Calculated properties

crystal & space group & case & functional & remark & result & lab value \\
\hline
ZrNCl & - & freestanding sheet & DFT (r2SCAN) & - & calculated largest spacing between adjacent energy levels near the Fermi level 2.240 eV; calculated E_LUMO − E_HOMO 2.240 eV & - \\
MnSbSe3 & - & sheet & DFT (PBE) & not the ground state & workfunction 4.68 eV & - \\
Mg3P2 & P-3m1, No. 164 & - & PET-OMAD-S (machine-learned potential) & - & cell volume per atom 19.2 Å^3/atom & Mg3P2 (Pn-3m): volume 20.75 Å³/atom (diffraction) \\
Hf3AlN & Cmcm, No. 63 & oxygen-on-nitrogen substitution, 1 in 6 & DFT (PBE) & - & density of states within about 0.4 eV of the Fermi energy 0.475 states/eV per atom & - \\
Ca4In2N & I4_1/amd, No. 141 & selenium-on-nitrogen substitution, 1 in 4 & DFT (r2SCAN) & - & substitution energy -0.62 eV & - \\
HfNbTiGeO8 & P222, No. 16 & - & MACE-MPA-0 (machine-learned potential) & doubtful: the cell and its end members may not have kept one structure & ΔE_mix vs. P422 HfNbTi2O8 and P422 HfNbGe2O8 -19.68 meV per atom & - \\
MgZnHf2O6 & R3, No. 146 & neutral hafnium vacancy (site 1 of 2), 40-atom cell, from the pure elements & SevenNet-0 (machine-learned potential) & - & E_f 15.79 eV & - \\
zincblende BP(110) surface & F-43m, No. 216 & 20.9 Å film & DFT (PBE) & - & electron affinity χ 5.12 eV & - \\
InBAsBi & R3m, No. 160 & - & DFT (PBE) & - & density of states within about 0.2 eV of the Fermi energy 0.081 states/eV per atom & - \\
NbMoN2 & P-6m2, No. 187 & indium-on-molybdenum substitution, 1 in 9 & PET-OMAD-S (machine-learned potential) & - & substitution energy 1.95 eV & - \\
TaNbC2(11-20) surface & P-6m2, No. 187 & 7.6 Å film & DFT (PBEsol) & doubtful: it includes the strain energy of another functional's geometry & E_surf 2.80 J/m2 & - \\
Y2O3 & P-421c & (001) surface, 11.7 Å film & SCAN & - & electron affinity χ 1.40 eV & Y2O3 (Ia-3): electron affinity 1.84 eV \\
Sn2GeSi3N8 & Pm & neutral Sn vacancy (site 2 of 2), 28-atom cell & DFT (PBE) & - & mean radial shift ⟨Δr⟩ of the defect's first neighbours (negative if inward) 0.079 angstrom; largest host-atom relaxation distance 0.192 angstrom & - \\
HfSSe & - & neutral selenium vacancy in a sheet, 36-atom cell, from the pure elements & PET-OMat-S (machine-learned potential) & - & E_f 2.68 eV & - \\
Sn & Ia-3 & (110) surface, 11.2 Å film, hydrogen-capped & DFT (PBE) & - & calculated Eg 0.00 eV & bulk Sn (α (gray tin), Fd-3m): band gap 0.0 eV (zero-gap) \\
PtPdGeSi(010) surface & Pmc2_1, No. 26 & 6.1 Å film & PW91 & - & workfunction 4.21 eV & - \\
Ga4YInAl4N10 & Pm & - & DFT (PBEsol) & - & average nearest-neighbor distance around In (CN = 6) 2.279 angstrom; average nearest-neighbor distance around Y (CN = 6) 2.305 angstrom & - \\
InBiPCl & R3m, No. 160 & freestanding sheet, 3 layers & SevenNet-l3i5+D3(BJ) (machine-learned potential) & - & cleaving energy 0.60 J/m2 & - \\
Li3TlTe2Se & P4/mmm, No. 123 & - & DFT (r2SCAN) & - & density of states within about 0.4 eV of the Fermi energy 0.305 states/eV per atom & - \\
Mg3SnPb2S3Se3 & Cm, No. 8 & - & DFT (PBE) & - & harmonic average of the effective mass of holes over crystal directions 0.286 mₑ; ΔE_mix vs. R3m MgPbSSe and R3m MgSnSSe 0.284 meV per atom & - \\
Ge3SSeTe & P3m1, No. 156 & - & DFT (r2SCAN) & - & cell volume per atom 24.2 Å^3/atom & - \\
Sn2HfGeSi2N8 & Pm, No. 6 & - & DFT (PBE) & - & calculated largest spacing between adjacent energy levels near the Fermi level 1.679 eV; calculated E_LUMO − E_HOMO 1.679 eV & - \\
InAlN2 & I-42d, No. 122 & lead-on-indium substitution, under +1.2% of biaxial strain in the (001) plane (on the ordered crystal's own axes), 1 in 8 & hybrid DFT (HSE06) & doubtful & total spin magnetic moment of the cell 0.500 Bohr magnetons; maximum local spin moment 0.080 Bohr magnetons & - \\
ScAl3N4 & Pmm2, No. 25 & neutral scandium vacancy, 32-atom cell & DFT (PBE) & - & calculated largest spacing between adjacent energy levels near the Fermi level 1.932 eV; calculated E_LUMO − E_HOMO 0.447 eV & - \\
PtNiSi2 & P4mm & Fe substituting for Pt, 1 in 8 & PET-OMat-S (machine-learned potential) & - & substitution energy 0.36 eV & - \\
Rb2PtS2 & Immm & neutral Pt vacancy, 35-atom cell & DFT (PBE) & - & maximum local spin moment 0.191 Bohr magnetons & - \\
BaSr2Hg3 & P-3m1, No. 164 & - & PBEsol+D3(BJ) & - & density of states within about 0.4 eV of the Fermi energy 0.638 states/eV per atom & - \\
HfZr3Si4S4 & I4mm & neutral Zr vacancy (site 2 of 2), 24-atom cell, from the pure elements & PET-MAD-S 1.6 (machine-learned potential) & - & E_f 4.51 eV & - \\
In4AlP3As2 & Cm, No. 8 & neutral phosphorus vacancy (next to 4 In), 30-atom cell, from the pure elements & DFT (r2SCAN) & doubtful: it includes the strain energy of another functional's geometry & E_f 2.62 eV & - \\
LaIr3B2 & P6/mmm, No. 191 & neutral boron vacancy, 36-atom cell & DFT (r2SCAN) & - & mean radial shift ⟨Δr⟩ of the defect's first neighbours (negative if inward) 0.088 angstrom; largest host-atom relaxation distance 0.149 angstrom & - \\
ε-InSe & - & freestanding sheet, 2 layers & HSE06@PBE & - & calculated minimum direct band gap 1.678 eV & InSe (P-6m2): optical gap 1.9 eV (film, 2 layers, 300 K, photoluminescence) \\
LiAg2Ge & Fm-3m & - & DFT (PBE) & - & cell volume per atom 16.6 Å^3/atom & volume 15.82 Å³/atom (diffraction) \\